Simulation summary

Within HSE06, F_O (4-fold site) in Ba₂LaSbO₆ in C2/m (substitution level 1/24) is found to have a calculated maximum gap around the Fermi energy of 3.725 eV and a calculated ε(lowest unoccupied) − ε(highest occupied) of 0.000 eV. Within HSE06, Co_S[0] in CoPS in Pmn2₁ (24-site supercell) (remark: doubtful: the run may have ended in a false, metastable or unconverged electronic or spin state) is found to have a calculated maximum gap around the Fermi energy of 0.819 eV, a calculated ε(lowest unoccupied) − ε(highest occupied) of 0.819 eV, a total spin moment per cell of 1 μ_B and a maximum local spin moment of 1.773 μ_B. In experiments on undoped CoPS (pyrite-type derivative, tetragonal), the band gap is 0.4 eV (298 K). Within DSH, AgZn₂GaO₄ in I-42m is found to have a calculated maximum gap around the Fermi energy of 2.583 eV and a calculated ε(lowest unoccupied) − ε(highest occupied) of 2.583 eV. Vac_Cu[0] (site 3 of 3) in TiCu₃O₄ in P2/m (32-site supercell) was studied in HLE16, where its calculated maximum gap around the Fermi energy equals 0.617 eV and its calculated ε(lowest unoccupied) − ε(highest occupied) equals 0.000 eV. Measurements on undoped TiCu3O4 (phase not stated) find an optical gap of 2.15 eV (powder, Tauc plot with exponent 1/2, UV-Vis DRS Tauc plot). Vac_In[0] (site 3 of 4) in In₄GaAl₃N₈ in Pm (32-site supercell) was studied in N12-SX, where its calculated maximum gap around the Fermi energy equals 0.399 eV, its calculated ε(lowest unoccupied) − ε(highest occupied) equals 0.315 eV, its total spin moment per cell equals 3 μ_B and its maximum local spin moment equals 0.559 μ_B. rutile (TiO₂) was studied in HSE06, where its calculated maximum gap around the Fermi energy equals 3.440 eV and its calculated ε(lowest unoccupied) − ε(highest occupied) equals 3.440 eV. As measured, it has a band gap of 3.1 eV (rutile). Va_V[0] in Mn₂V₂O₇ in P-1 (66-site supercell) was studied in HSE12, where its calculated maximum gap around the Fermi energy equals 1.621 eV, its calculated ε(lowest unoccupied) − ε(highest occupied) equals 1.621 eV, its total spin moment per cell equals 55 μ_B and its maximum local spin moment equals 4.565 μ_B. Experimentally, undoped Mn2V2O7 (beta, monoclinic thortveitite-like, C2/m) has a band gap of 1.75 eV (powder, UV-vis diffuse reflectance). Within HSE06, Ru_As (6-fold site) in As₂Se₃ in C2/m (substitution level 1/12) (remark: doubtful) is found to have a calculated maximum gap around the Fermi energy of 0.700 eV, a calculated ε(lowest unoccupied) − ε(highest occupied) of 0.700 eV, a total spin moment per cell of 1 μ_B and a maximum local spin moment of 0.677 μ_B. In the lab, undoped As2Se3 (amorphous) shows an optical gap of 1.75 eV (approximate). Within HSE06@PBE, Vac_Bi[0] in demicheleite-(I) (BiSI) (24-site supercell) is found to have a calculated maximum gap around the Fermi energy of 0.958 eV, a calculated ε(lowest unoccupied) − ε(highest occupied) of 0.499 eV, a total spin moment per cell of 1 μ_B and a maximum local spin moment of 0.120 μ_B. When undoped BiSI (Pnma) is measured, the band gap is 1.5 eV (powder, room-temperature diffuse reflectance). Within HSE06, SnSi₅C₆ in P-4m2 is found to have a calculated maximum gap around the Fermi energy of 1.949 eV and a calculated ε(lowest unoccupied) − ε(highest occupied) of 1.949 eV. Within MS-PBEl, FeGa₃ in P4₂/mnm is found to have a calculated maximum gap around the Fermi energy of 0.552 eV and a calculated ε(lowest unoccupied) − ε(highest occupied) of 0.552 eV. BeZn₅S₃Se₃ in Cm was studied in r2SCANh, where its calculated maximum gap around the Fermi energy equals 3.027 eV and its calculated ε(lowest unoccupied) − ε(highest occupied) equals 3.027 eV.